ZnInScSe3 (010) [#11], 5.8 Å thick film; DFT (PBEsol); computed band gap: 0.9 eV
Sr6SeTe5 (010) [#12], 20.8 Å thick film; DFT (PBEsol); computed band gap: 1.3 eV
V3Ru2 [P4/mmm]; HSE06 hybrid DFT; computed band gap: 0.0 eV
Cd4HgS4Te [Imm2], (100) surface, 8.5 Å film; vdW-DF-cx; computed band gap: 1.1 eV
MnFe2Ni [P4mm], (110) surface, 6.9 Å film; HISS; computed band gap: 0.0 eV
InAgBa4 (101) [#123], 7.9 Å thick film; r2SCAN meta-GGA; computed band gap: 0.0 eV
CaKSbI6 (11-20) [#149], 7.8 Å thick film; AM05; computed band gap: 2.3 eV
Pd2Co3Fe5 [#123]; HSE06 hybrid DFT; computed band gap: 0.0 eV
ordered Mg0.4Cd0.6S (100) [#119], 4.1 Å thick film; HSE06 hybrid DFT; computed band gap: 3.5 eV
GaRhZr4 (100) [#97], 9.9 Å thick film; r2SCAN+D3(BJ)+SOC; computed band gap: 0.0 eV
CaCuAs [I41md], (110) surface, 5.8 Å film; r2SCAN meta-GGA; computed band gap: 0.7 eV
La4Mg3Ge (110) [#123], 13.9 Å thick film; HSE12s; computed band gap: 0.0 eV
Al2GaAsSb2 (100) [#119], 4.2 Å thick film; TASK; computed band gap: 2.1 eV
Sn4Cu2Sr3 [#12]; vdW-DF-cx; computed band gap: 0.0 eV
AuZr2Ge2 (100) [#127], 10.2 Å thick film; HISS; computed band gap: 0.0 eV
BaCa3Se4 [P4/mmm], (110) surface, 12.2 Å film; rev-vdW-DF2; computed band gap: 2.0 eV
ordered In0.6Al0.4P0.8As0.2 [#44]; r2SCAN meta-GGA; computed band gap: 1.7 eV
GeTe2, (001) film, about 12 Å thick, with S for the outermost Te; HSE06 hybrid DFT; computed band gap: 0.8 eV
AgNaF2 (100) [#166], 13.6 Å thick film; HSE06 hybrid DFT; computed band gap: 3.5 eV
Ru2CoNiAl4 [I4/mmm]; HISS; computed band gap: 0.0 eV
In2TeS4 [#12]; r2SCAN+D3(BJ); computed band gap: 1.1 eV
CaYPt2 [P4/mmm], (110) surface, 9.8 Å film; HSE06 hybrid DFT; computed band gap: 0.0 eV
tin monosulfide [#19]; r2SCAN meta-GGA; computed band gap: 1.5 eV [experiment: SnS (orthorhombic, Pnma): band gap 1.08 eV]
epsilon-iron monosilicide [#198]; HSE06 hybrid DFT; computed band gap: 1.5 eV [experiment: band gap 0.04 eV (approximate, correlated semiconductor, low-temperature gap)]
Rh4BiP3S4 [R3]; PBE0; computed band gap: 2.3 eV
AuYO [#129]; r2SCAN meta-GGA; computed band gap: 0.0 eV
Mo3Ti3Ge2Si (10-10) [#189], 6.0 Å thick film; HSE06 hybrid DFT; computed band gap: 0.0 eV
MgSc3In2 [P-3m1], (10-10) surface, 12.9 Å film; r2SCAN+D3(BJ); computed band gap: 0.0 eV
ScGeBiTe4 [R3m]; DFT-LDA; computed band gap: 0.4 eV
SnLa2BaO6 (001) [#14], 13.1 Å thick film; HSE06 hybrid DFT; computed band gap: 3.7 eV
Ni2YSiP (100) [#107], 7.7 Å thick film; MS-B86bl; computed band gap: 0.0 eV
ordered PbSe0.5Te0.5 (100) [#59], 4.4 Å thick film; HSE12; computed band gap: 1.7 eV [experiment: bulk PbSe0.5Te0.5 (alloy, Fm-3m): band gap 0.3 eV (300 K, optical gap)]